First-principles data

elpasolite Rb2NaYF6 by r²SCAN => volume 17.2 Å³ per atom; vs observed: volume = 17.59 Å³/atom (diffraction)
trigonal MgSnN2 (P3m1), P = 16 GPa by PBEsol => volume 12.7 Å³ per atom